Calculated properties

Q: What does optB88-vdW give for cubic V2MnO4?
A: The μ_spin(Mn) is 3.68 μ_B and the μ_spin(V) is 1.38 μ_B.
When it is measured, the ordered moment is 4.2 μB (for Mn, roughly, at 5 K, by neutron diffraction, on a powder) and the ordered moment is 1.3 μB (for V, roughly, at 5 K, by neutron diffraction, on a powder).

Task: estimate the G0W0 and the Wannier-Mott model, for the lowest exciton, which may be dark or indirect result for rhombohedral Bi2Te3 (on the r2SCAN+rVV10 structure) (remark: with the binding by the Wannier–Mott model).
Answer: computed optical band gap energy 0.88 eV
In experiments on it, the band gap is 0.15 eV (tellurobismuthite).

Q: What does PBE0 give for defect stannite In2HgTe4 (on the r2SCAN+rVV10 structure)?
A: The computed band gap E_g is 1.78 eV.
Experiment gives it a band gap of 0.9 eV (defect stannite, single crystal, 300 K, direct, E perpendicular to c, electroreflectance).

Task: estimate the r2SCAN meta-GGA result for C14 Os2Y.
Answer: magnetization M 0.00 μB per atom

Task: estimate the optB88-vdW result for chalcopyrite InCuTe2.
Answer: formation energy per atom -0.25 eV/atom
Experimentally, it has a formation enthalpy of -107.1 kJ/mol.

Task: estimate the optB88-vdW result for cubic Lu2O3.
Answer: polycrystalline shear modulus G 70.2 GPa, Young's modulus (isotropic average) 183 GPa, Poisson coefficient ν in the isotropic approximation 0.304, C11 235 GPa, C12 116 GPa and C13 116 GPa
Measurements on Lu2O3 (Ia-3) find a shear modulus of 69.31 GPa (Mn2O3 type, polycrystal, 293 K, 96% dense, resonance), a Young's modulus of 178 GPa (ceramic) and a Poisson's ratio of 0.287 (polycrystal, 95.7% dense, 293 K, sonic resonance).

Q: What does BEEF-vdW give for B2 CoHf (Pm-3m)?
A: The magnetization M is 0.47 μB per atom.

Q: What does DFT-LDA give for monoclinic GeP?
A: The cell length a is 14.172 Å, the lattice parameter b is 3.659 Å, the unit cell dimension c is 8.881 Å and the lattice parameter β is 96.74 deg.
In the lab, it shows a = 15.195, b = 3.634, c = 9.194 Å (single crystal, single-crystal X-ray diffraction, on the paper's own axes).

Task: estimate the revPBE+D3 result for filled skutterudite Fe4LaSb12.
Answer: formation energy per atom -0.32 eV/atom

Task: estimate the vdW-DF-cx result for orthoferrite SmFeO3 (Pnma).
Answer: cell length a 5.640 Å, lattice parameter b 7.634 Å and unit cell dimension c 5.331 Å
Experiment gives it a = 5.402, b = 5.591, c = 7.711 Å (orthorhombic perovskite, 300 K, Pbnm setting, powder XRD, on the paper's own axes).

Task: estimate the r2SCAN meta-GGA result for α-MoSi2.
Answer: C33 541 GPa, C44 213 GPa and C66 204 GPa
Experimentally, MoSi2 (I4/mmm) has a C33 of 514 GPa (C11b, single crystal, 0 K values), a C44 of 204.2 GPa and a C66 of 193.6 GPa.

Q: What does HSE06 hybrid DFT give for nickelphosphide (Ni3P)?
A: The cell length a is 8.975 Å and the unit cell dimension c is 4.292 Å.
Experimentally, it has a = 8.94, c = 4.4 Å (Fe3P type).

Q: What does vdW-DF-cx give for LaTe3 (Cmcm)?
A: The cell length a is 4.390 Å, the lattice parameter b is 26.057 Å and the unit cell dimension c is 4.386 Å.
Experimentally, it has a = 4.392, b = 26.245, c = 4.417 Å (powder XRD, on the paper's own axes).

Q: What does r2SCAN, corrected for spin-orbit coupling give for monoclinic SnCu2S3?
A: The formation energy per atom is -0.42 eV/atom.
Measurements on it find a formation enthalpy of -263.8 kJ/mol, or -0.4557 eV/atom (powder, measured enthalpy of 2CuS + SnS reaction).

Q: What does r2SCAN0 give for cubic ZrO2?
A: The computed min. direct gap is 6.55 eV.
When ZrO2 (monoclinic, P21/c) is measured, the smallest direct gap is 5.3 eV (electron energy loss spectroscopy).

Q: What does RPBE give for Cs5P5Se12 (P-4)?
A: The atomic volume is 41.1 Å³/atom.
Experiment gives Cs5P5Se12 (P-4) a volume of 33.46 Å³/atom (292 K, diffraction).